| crystal | method | remark | result | experimental value |
|---|---|---|---|---|
| CuAu-ordered GaInP₂ | PBE0@PBE | - | calculated band gap 2.39 eV | GaInP2 (phase not stated): band gap 1.83 eV (p-type) |
| 2H-SnS₂ | PBE+D3(BJ) | without LO-TO splitting | highest zone-center phonon 334 cm⁻¹ | highest zone-centre phonon 339 cm⁻¹ (single crystal, room-temperature far-infrared reflectivity) |